First-principles data

Crystal & Symmetry & System & Functional & Remark & Result & measured \\
\hline
ZnAg4Mg2Ba & R-3m & Au substituting for Ag (Au_Ag) (13-fold site), site fraction 1/16 & r²SCAN & - & lattice constant a 4.643 angstrom; cell length c 29.11 angstrom; mean dopant–neighbour distance over the 13 closest atoms 3.036 angstrom; lattice volume change on a per-atom basis -0.125 % & - \\
A15 Mo3Si & Pm-3n & Pd substituting for Si, 25% Pd & r²SCAN & - & lattice constant a 4.908 angstrom; mean dopant–neighbour distance over the 12 closest atoms 2.768 angstrom; lattice volume change on a per-atom basis 1.392 % & - \\
ordered In0.375Al0.625N & Cm & Pb substituting for In (Pb_In) (site 3 of 3), site fraction 1/9 & r²SCAN & - & lattice constant a 12.08 angstrom; lattice parameter b 3.256 angstrom; cell length c 11.42 angstrom; mean dopant–neighbour distance over the 4 closest atoms 2.217 angstrom; lattice volume change on a per-atom basis 1.064 % & - \\
ordered Mg0.5Hg0.5O & R-3m & Ca substituting for Mg (Ca_Mg), site fraction 1/13 & r²SCAN & - & lattice constant a 3.227 angstrom; cell length c 18.09 angstrom; mean dopant–neighbour distance over the 6 closest atoms 2.309 angstrom; lattice volume change on a per-atom basis 2.008 % & - \\
La2PtAl6Si4 & R-3m & - & r²SCAN & - & lattice constant a 4.192 angstrom; cell length c 53.15 angstrom; D_calc 4.602 g/cm^3; nearest-neighbor distance averaged over all atoms 2.614 angstrom; minimum distance between any two atoms 2.512 angstrom & - \\
Zn5Ba & Cmcm & La substituting for Ba (La_Ba), site fraction 1/4 & r²SCAN & - & lattice constant a 10.65 angstrom; lattice parameter b 8.299 angstrom; cell length c 5.238 angstrom; mean dopant–neighbour distance over the 21 closest atoms 3.559 angstrom; lattice volume change on a per-atom basis -1.805 % & - \\
Ba2V2O5 & P4/mmm & - & r²SCAN & - & lattice constant a 3.887 angstrom; cell length c 8.124 angstrom & - \\
AlN & - & Cl substituting for N (Cl_N), site fraction 1/36 & r²SCAN & - & lattice constant a 3.124 angstrom; cell length c 5.041 angstrom; mean dopant–neighbour distance over the 4 closest atoms 2.388 angstrom; lattice volume change on a per-atom basis 2.375 % & - \\
Sn2AlY & P4/mmm & - & r²SCAN & - & lattice constant a 4.597 angstrom; cell length c 4.479 angstrom & - \\
Ir4MnV3 & Cmmm & Ag substituting for Ir (Ag_Ir) (site 2 of 2), site fraction 1/16 & r²SCAN & doubtful & lattice constant a 7.239 angstrom; lattice parameter b 7.838 angstrom; cell length c 3.903 angstrom; mean dopant–neighbour distance over the 12 closest atoms 2.745 angstrom; lattice volume change on a per-atom basis 0.794 % & - \\
chalcopyrite GaCuTe2 & - & As substituting for Ga (As_Ga), doped with 10% arsenic & HSE06 & - & lattice constant a 6.079 angstrom; cell length c 12.08 angstrom; mean dopant–neighbour distance over the 4 closest atoms 2.791 angstrom; lattice volume change on a per-atom basis 0.958 % & - \\
RuSc6Te2 & P31m & Hf substituting for Sc (Hf_Sc) (11-fold site), site fraction 1/18 & r²SCAN & - & lattice constant a 7.768 angstrom; cell length c 3.821 angstrom; mean dopant–neighbour distance over the 11 closest atoms 3.177 angstrom; lattice volume change on a per-atom basis -0.379 % & - \\
OsPbO3 & I41/amd & - & r²SCAN & - & lattice constant a 7.291 angstrom; cell length c 10.31 angstrom & - \\
ZnTe & F-43m & Ga substituting for Zn, 12.5% Ga & r²SCAN & - & lattice constant a 6.165 angstrom; mean dopant–neighbour distance over the 4 closest atoms 2.756 angstrom; lattice volume change on a per-atom basis 2.552 % & - \\
Ga6As5Sb & P3m1 & Te substituting for Sb (Te_Sb), site fraction 1/4 & r²SCAN & - & lattice constant a 4.067 angstrom; cell length c 20.05 angstrom; mean dopant–neighbour distance over the 4 closest atoms 2.697 angstrom; lattice volume change on a per-atom basis 0.799 % & - \\
Ba2PdSe & R-3m & - & HSE06 & - & lattice constant a 4.643 angstrom; cell length c 23.07 angstrom; D_calc 5.322 g/cm^3; nearest-neighbor distance averaged over all atoms 3.298 angstrom; minimum distance between any two atoms 3.297 angstrom & - \\
W2BiCuO8 & P1 & Mo substituting for W (Mo_W) (site 2 of 2), site fraction 1/8 & GGA-PBEsol & - & lattice constant a 5.002 angstrom; lattice parameter b 6.015 angstrom; cell length c 6.175 angstrom; mean dopant–neighbour distance over the 6 closest atoms 1.960 angstrom; lattice volume change on a per-atom basis -0.149 % & - \\
Pt3TiS3Se5 & Cm & - & r²SCAN+D3(BJ) & - & lattice constant a 23.09 angstrom; lattice parameter b 3.605 angstrom; cell length c 6.138 angstrom & - \\
Ta4InC3 & P63/mmc & Pb substituting for In, 25% Pb & r²SCAN & - & lattice constant a 3.159 angstrom; cell length c 24.89 angstrom; mean dopant–neighbour distance over the 12 closest atoms 3.129 angstrom; lattice volume change on a per-atom basis 0.582 % & - \\
thortveitite (Sc2Si2O7) & - & Lu substituting for Sc (Lu_Sc), site fraction 1/6 & r²SCAN & - & lattice constant a 6.565 angstrom; lattice parameter b 8.562 angstrom; cell length c 4.694 angstrom; mean dopant–neighbour distance over the 6 closest atoms 2.238 angstrom; lattice volume change on a per-atom basis 1.240 % & - \\
infinite-layer NiLaO2 & - & - & r²SCAN & - & lattice constant a 3.955 angstrom; cell length c 3.359 angstrom & a = 3.958, c = 3.363 Å (infinite-layer tetragonal, 300 K, powder XRD) \\
TaSiC2 & R3m & - & r²SCAN & - & lattice constant a 3.213 angstrom; cell length c 65.78 angstrom & - \\
beta-GaCo & - & Ca substituting for Co (Ca_Co), site fraction 1/16 & GGA-PBEsol & - & lattice constant a 2.881 angstrom; mean dopant–neighbour distance over the 8 closest atoms 2.652 angstrom; lattice volume change on a per-atom basis 4.435 % & - \\
In8P5As2Sb & Amm2 & Se substituting for As (Se_As) (site 2 of 2), doped with 16.7% selenium & r²SCAN & - & lattice constant a 8.543 angstrom; lattice parameter b 8.578 angstrom; cell length c 12.11 angstrom; mean dopant–neighbour distance over the 4 closest atoms 2.728 angstrom; lattice volume change on a per-atom basis 0.836 % & - \\